DFT results

Mg2SnGeO6 [R3] by MACE-MPA-0 (machine-learned potential) → G<sub>H</sub> 96.74 GPa, isotropic Young's modulus in the Voigt–Reuss–Hill (VRH) scheme 244.8 GPa, second-order elastic constant C<sub>11</sub> 313.7 GPa, second-order elastic constant C<sub>12</sub> 116.5 GPa, second-order elastic constant C<sub>13</sub> 104.8 GPa, second-order elastic constant C<sub>33</sub> 286.5 GPa
bismuth iron vanadium oxide BiFeVO<sub>5</sub> [P-1, No. 2] by PBE+U → formation enthalpy -2.01 eV atom⁻¹
TaNb2N3 [P-6m2], -1% uniaxial strain along [11-20] by PBEsol → DOS near E<sub>F</sub> (about ±0.2 eV) 0.088 states/eV per atom, energy relative to the unstrained structure 1.847 meV atom⁻¹, σ (uniaxial, tension positive) -5.550 GPa
Sb<sub>4</sub>Se<sub>3</sub>SI<sub>4</sub> [Pm, No. 6], uniaxial strain ε = -2% along [100] by PBE+D3(BJ) → lattice parameter a 8.415 Å, unit cell dimension b 4.104 Å, c-axis lattice parameter 10.41 Å, D<sub>calc</sub> 5.833 g/cc, ⟨d<sub>NN</sub>⟩ 2.794 Å, shortest Se–neighbor distance in the first coordination shell 2.642 Å
potassium lithium tungsten chloride KLiWCl<sub>6</sub> [F-43m, No. 216] by PBEsol → D<sub>calc</sub> 3.392 g/cc, ⟨d<sub>NN</sub>⟩ 2.577 Å, lattice parameter a 9.534 Å, average distance from the Li site to its 12 nearest neighbors 3.371 Å
Ti2CrN3 [P-3m1], +4.5% uniaxial strain along [0001], other dimensions held by PBE → DOS near E<sub>F</sub> (about ±0.2 eV) 0.474 states/eV per atom, spin polarization near the Fermi level 8.11 %, maximum local spin moment 2.469 μ_B, energy relative to the unstrained structure 22.93 meV atom⁻¹, σ (uniaxial, tension positive) 17.76 GPa
intermetallic Ni<sub>3</sub>Cu<sub>3</sub>Sn<sub>2</sub> [R-3m, No. 166], under an applied pressure of 5 GPa by PBE → DOS near E<sub>F</sub> (about ±0.2 eV) 0.444 states/eV per atom
Cd<sub>4</sub>SSe<sub>2</sub>Te [Cm, No. 8], uniaxial strain ε = -1% along [010] by AM05 → m<sub>e</sub>* 0.06 m0
strontium indium phosphide SrIn<sub>2</sub>P<sub>2</sub> [P6<sub>3</sub>/mmc, No. 194] by GW (G0W0 from PBE) → calculated direct band gap 0.870 eV
HfTiVN3 [P3m1], +1.6% biaxial strain in the (11-20) plane by r²SCAN (remark: doubtful) → V/N 10.2 Å³/atom
yttrium scandium gallium nitride YScGaN<sub>3</sub> [Imm2, No. 44], (001) biaxial strain, ε = -3% by PBEsol → calculated E<sub>g</sub> 0.57 eV
K3Ta2NbO9 [P4/mmm], +4.5% shear strain between [100] and [001] by SevenNet-l3i5 (machine-learned potential) → energy relative to the unstrained structure 7.033 meV atom⁻¹, τ 3.813 GPa
vanadium niobium selenide VNbSe<sub>4</sub> [Cmmm, No. 65] by PBE → V/N 22.5 Å³/atom
AgSbPCl [Pm, No. 6], under an applied pressure of 1.5 GPa by PBEsol+D3(BJ) → DOS near E<sub>F</sub> (about ±0.2 eV) 0.196 states/eV per atom
rock-salt chromium nitride by r²SCAN (remark: not the ground state) → DOS near E<sub>F</sub> (about ±0.2 eV) 0.296 states/eV per atom, ⟨v<sub>F</sub>⟩ 2.770 10⁵ m/s, spin polarization near the Fermi level 72.94 %, maximum local spin moment 2.874 μ_B; vs measured: ordered moment = 2.4 μB (for Cr, in the orthorhombic phase below the Néel point, by neutron diffraction)
zirconium titanium vanadium nitride Zr<sub>2</sub>Ti<sub>2</sub>VN<sub>5</sub> [R3m, No. 160], under +3% shear between [11-20] and [0001] by PBEsol → DOS near E<sub>F</sub> (about ±0.2 eV) 0.471 states/eV per atom, energy relative to the unstrained structure 5.910 meV atom⁻¹, τ 6.265 GPa
titanium vanadium cobalt silicide TiVCo<sub>2</sub>Si<sub>2</sub> [P2<sub>1</sub>/m, No. 11], +2% equibiaxial strain in (001), other strain components zero by LDA → energy relative to the unstrained structure 13.88 meV atom⁻¹, mean in-plane stress (negative in compression) 9.024 GPa
Ge3SnI8 [P3m1] by rev-vdW-DF2 → m<sub>e</sub>* 0.30 m0
hafnium zirconium oxide HfZr<sub>3</sub>O<sub>8</sub> [P-4m2, No. 115] by GW (G0W0 from PBE) → calculated direct band gap 5.709 eV
zinc tin oxide ZnSnO<sub>2</sub> [P4mm, No. 99] by vdW-DF2 → m<sub>e</sub>* 0.40 m0
manganese tin tantalum oxide MnSnTa<sub>2</sub>O<sub>8</sub> [C2/m, No. 12], AFM, alternating (010) planes by HSE06 → calculated E<sub>g</sub> 3.09 eV
copper aluminate spinel by PBEsol → V/N 9.4 Å³/atom; vs measured: volume = 9.40 Å³/atom (diffraction)
V<sub>2</sub>CN [R-3m, No. 166] by PET-OMAD-S (machine-learned potential) → V/N 8.6 Å³/atom
beta-molybdenum disilicide [P6<sub>2</sub>22, No. 180] by PET-MAD-S 1.6 (machine-learned potential) → formation enthalpy -0.43 eV atom⁻¹; vs measured: MoSi2 (tetragonal, I4/mmm): formation enthalpy = -131.9 kJ/mol
Si8C5Ge3 [Cm], +1.2% uniaxial strain along [001] by PET-OMat-S (machine-learned potential) → V/N 14.0 Å³/atom
intermetallic HfMn<sub>6</sub>Ga<sub>6</sub> [P6/mmm, No. 191], keeping the HfMn<sub>6</sub>Sn<sub>6</sub> lattice by PBEsol → ⟨d<sub>NN</sub>⟩ 2.668 Å, mean distance between the Ga site and its first-shell neighbors 2.906 Å
LaYNb2O8 [C2], +4.5% biaxial strain in the (010) plane by PBEsol → longest O–X distance (X = first-shell neighbor) 1.933 Å, out-of-plane strain ε<sub>⊥</sub> for the (010) orientation -3.250 %
tungsten trisulfide [Pm-3m, No. 221] by r²SCAN → DOS near E<sub>F</sub> (about ±0.2 eV) 0.590 states/eV per atom, ⟨v<sub>F</sub>⟩ 5.558 10⁵ m/s
Nb<sub>3</sub>AsP<sub>2</sub> [Fdd2, No. 43] by HSE06 (remark: doubtful: it includes the strain energy of another functional's geometry) → total energy with respect to the C2-ordered phase 4.770 meV atom⁻¹
ZrTaGe2 [Pmm2], -2.4% uniaxial strain along [010], other dimensions held by PBE → calculated E<sub>g</sub> 0.00 eV
CaHfRu4Ge4 [C2/m] by PBEsol (remark: doubtful: it includes the strain energy of another functional's geometry) → formation enthalpy -0.42 eV atom⁻¹
In<sub>3</sub>GaSe<sub>3</sub>S [P3m1, No. 156], +1.6% equibiaxial strain in (0001), other strain components zero by PBE+D3(BJ) → energy relative to the unstrained structure 3.678 meV atom⁻¹, mean in-plane stress (negative in compression) 1.387 GPa